{"compound": "CaY2Co", "space_group": "R3m, no. 160", "method": "r²SCAN", "largest atomic moment [μB]": 1.25, "magnetisation [T]": 0.00, "size of the spin polarisation at Fermi level [%]": 0.0, "lead of parallel spins over the best other order [meV per magnetic atom]": -8.5}
{"compound": "PdBr2", "space_group": "Pnnm", "method": "r²SCAN", "volume [Å³ per atom]": 29.6, "observed": "PdBr2 (C2/c): volume = 27.39 Å³/atom (diffraction)"}
{"compound": "LiAuI4", "space_group": "P2_1/c, no. 14", "method": "HSE06", "computed least direct gap [eV]": 1.38}
{"compound": "Li2ZnO2", "space_group": "P-4m2, no. 115", "method": "r²SCAN+D4", "magnetic moment [μB per atom]": 0.00}
{"compound": "chalcopyrite magnesium germanium arsenide", "system": "temperature: 300", "method": "self-consistent phonons (a learned potential corrected by r²SCAN, on DFT's structure as the potential relaxed it when warm)", "lowest static frequency in the superlattice at 300 K by SCPH in a potential corrected to r2SCAN [cm⁻¹]": 41, "static frequency of the softest mode that doubles the cell at 300 K by SCPH in a potential corrected to r2SCAN [cm⁻¹]": 51, "static frequency of the lowest optical mode at Γ at 300 K by SCPH in a potential corrected to r2SCAN [cm⁻¹]": 74, "static frequency of the lowest optical mode at Γ, if it's polar, at 300 K by SCPH in a potential corrected to r2SCAN [cm⁻¹]": 74, "anharmonicity σ at 300 K by SCPH in a potential corrected to r2SCAN": 0.20, "volume at 300 K by SCPH in a potential corrected to r2SCAN [Å³ per atom]": 24.84}
{"compound": "FeB-type MnB", "space_group": "Pnma", "method": "r²SCAN", "density [g/cm³]": 6.56, "energy above competing phases [meV/atom]": -81, "cohesive energy [eV/atom]": 5.18, "states at Fermi level [per eV per atom]": 0.19, "observed": "density = 6.45 g/cm³ (orthorhombic)"}
{"compound": "BaZnSn3", "space_group": "I4mm, no. 107", "method": "r²SCAN", "share of sunlight that a flat surface absorbs [%]": 38, "plasmonic quality −ε1/ε2 at 532 nm": 0.07, "reflectance at 532 nm [%]": 60, "transmittance of daylight through a film 10 nm thick [%]": 17, "contrast of the reflectance between polarisations at 532 nm [points]": 4}
{"compound": "Ti6C3O4", "space_group": "C2/m, no. 12", "system": "wavelength: 633, thickness: 10", "method": "r²SCAN+rVV10, for the best-conducting or the mean polarisation", "energy of the lowest plasmon for the best-conducting or the mean polarisation [eV]": 12.13}
{"compound": "MgSO4·H2O", "space_group": "C2/c, no. 15", "method": "HSE06", "computed band gap [eV]": 7.77}
{"compound": "CuIn3S5", "space_group": "C222", "method": "HSE06+D3", "magnetic moment [μB per atom]": 0.00}
{"compound": "InTiTaO6", "space_group": "Pna21", "method": "r²SCAN, of the electrons alone, at long wavelengths", "refractive index": 2.236, "birefringence": 0.098}
{"compound": "NaBaNiGa", "space_group": "Cmcm, no. 63", "system": "wavelength: 633, thickness: 10", "method": "r²SCAN, for the best-conducting or the mean polarisation", "energy of the lowest plasmon for the best-conducting or the mean polarisation [eV]": 6.02}